Computed values

compound & space group & system & method & remark & volume per atom [Å³/atom] & lab value \\
\hline
Y$_2$HfSiO$_7$ & Cm & [001] axis strained uniaxially by +0.5% & MACE-MPA-0 (machine-learned potential) & - & 14.9 & - \\
HfPdSi & Pnma & - & SevenNet-l3i5 (machine-learned potential) & - & 16.3 & volume 16.05 Å³/atom (diffraction) \\
high quartz (SiO$_2$) & - & -2% biaxial strain parallel to (11-20) & Vashishta (force field) & - & 13.0 & unstrained SiO2 (P6222): volume 13.23 Å³/atom (diffraction) \\
CoCu$_3$ & Pmmm & +1% biaxial strain parallel to (001) & PBE & - & 11.8 & - \\
ordered Mg$_{0.5}$Cd$_{0.5}$Se & R3m & - & SevenNet-0 (machine-learned potential) & - & 28.4 & - \\
ZrMoN$_2$ & R-3m & - & PET-OMat-S (machine-learned potential) & - & 11.0 & - \\
Mn$_2$OS & R-3m & ferromagnetically ordered & LDA & - & 11.7 & - \\
PbBiFeTiO$_6$ & Imm2 & -1% biaxial strain parallel to (100) & r2SCAN & - & 13.1 & - \\
In6AlN3Sb4 & Cm & at 0.5 GPa & PET-OMAD-S (machine-learned potential) & - & 24.3 & - \\
TiTaAl$_6$ & Cmmm & +1.5% biaxial strain parallel to (010) & PBE & - & 16.4 & - \\
VMoO$_5$ & P4/n & -2.4% biaxial strain parallel to (001) & LDA & doubtful: it relaxed to a cell whose proportions differ from the given one's by over 8% & 11.8 & unstrained VMoO5 (P4/n): volume 13.30 Å³/atom (diffraction) \\
CdZn$_5$S$_3$Se$_3$ & Cm & - & SevenNet-0 (machine-learned potential) & - & 22.9 & - \\